Simulation summary

formula, symmetry, case, method, result, experiment
alpha-SnSe, Pnma, -, HSE06 hybrid DFT, computed min. direct gap 1.52 eV, "smallest direct gap = 1.06 eV (orthorhombic layered, single crystal, 300 K, spectroscopic ellipsometry)"
MnCr2O4, Fd-3m, -, DFT (PBE), formation energy per atom -1.84 eV/atom, -
BeSiO3, "Ama2, orthorhombic", -, r2SCAN meta-GGA, atomic volume 12.2 Å^3/atom, -
Tl2Cu2ZrS4, P42/mcm, -, r2SCAN+rVV10, formation energy per atom -0.81 eV/atom, -
Ir2As, "Fm-3m, cubic", -, r2SCAN meta-GGA, magnetization M 0.00 μ_B/atom, -
Li12BaSr4, "P-6m2, hexagonal", -, r2SCAN meta-GGA, magnetization M 0.05 μ_B/atom, -
LaNi2Al3, "P6/mmm, hexagonal", -, r2SCAN meta-GGA, formation energy per atom -0.59 eV/atom, -
TlCr2V3S8, "Cm, monoclinic", -, r2SCAN meta-GGA, theoretical density 4.61 g/cm³; E_compound − E_competing phases 4 meV/atom; cohesive energy 4.44 eV/atom, -
Ba2AuAs, R-3m, no spin, r2SCAN+rVV10, modulus of rigidity 15 GPa; E 38 GPa, -
CoPdF4, "I41md, tetragonal", -, r2SCAN+U, max. AM spin splitting 0.27 eV; mean altermagnetic spin-splitting energy ⟨ΔE⟩ 0.044 eV; altermagnetic (AM) stabilisation energy ΔE = min(E_non-AM) − min(E_AM) 8.3 meV per magnetic atom, -
AuThN, "I41/amd, tetragonal", -, HSE06 hybrid DFT, computed VBM–CBM gap 0.11 eV, -
TlBiSe2, "R-3m, rhombohedral", -, HSE06 hybrid DFT, formation energy per atom -0.46 eV/atom, -
U3CS, Cmcm, -, r2SCAN meta-GGA, formation energy per atom -0.67 eV/atom, -
BiNbO4, P-1, -, r2SCAN meta-GGA, ε_∞ (r2SCAN) 5.74, -
Ba3MnTc2O9, R-3m, -, r2SCAN+U, maximum local magnetic moment 2.48 Bohr magnetons; magnetisation μ_0M 0.00 T; energy change from FM to the most stable non-FM ordering -369 meV per magnetic atom, -
NaMn2O4, "P21, monoclinic", -, r2SCAN+U, computed min. direct gap 1.38 eV, -
KEuSiS4, "P21, monoclinic", -, DFT (PBE), magnetization M 0.86 μ_B/atom, -
Te5O4F22, "I4/mmm, tetragonal", -, r2SCAN meta-GGA, magnetization M 0.00 μ_B/atom, -
3R-AgCrO2, -, -, spin-polarised G0W0@HSE06, HSE06+G0W0 offset of the lowest empty d level above the conduction band minimum 0.20 eV, -
CaAl2SiO6, "P-1, triclinic", -, r2SCAN meta-GGA, incompressibility 144 GPa, -
CoI2, Pmc21, -, r2SCAN+rVV10, theoretical density 4.94 g/cm³; E_compound − E_competing phases 6 meV/atom; cohesive energy 2.88 eV/atom, "CoI2 (P-3m1): cohesive energy = 2.52 eV per atom (heats of formation); CoI2 (α, P-3m1): density = 5.68 g/cm³"
Mg7Ag, "Im-3m, cubic", -, r2SCAN meta-GGA, magnetization M 0.00 μ_B/atom, -
SrV2O5, "Pmmn, orthorhombic", -, r2SCAN+U, theoretical density 4.19 g/cm³; E_compound − E_competing phases -2 meV/atom, -
Fe4Co8Ge3Si, Pm-3m, -, r2SCAN meta-GGA, maximum local magnetic moment 3.14 Bohr magnetons; magnetisation μ_0M 1.53 T; abs(P(E_F)) 99 %; energy change from FM to the most stable non-FM ordering 122 meV per magnetic atom, -